Computed values

At the HSE06@PBE level, Zn6S5Te (#8) shows a calculated smallest direct gap of 1.640 eV.
Measurements on Cd0.5Zn0.5S0.5Se0.5 (wurtzite, P63mc) find a band gap of 2.43 eV (film, 300 K, optical transmission). At the HSE06@PBE level, CdZnSSe (#156) (under +2.25% shear between [0001] and [11-20]) shows a calculated smallest direct gap of 1.417 eV.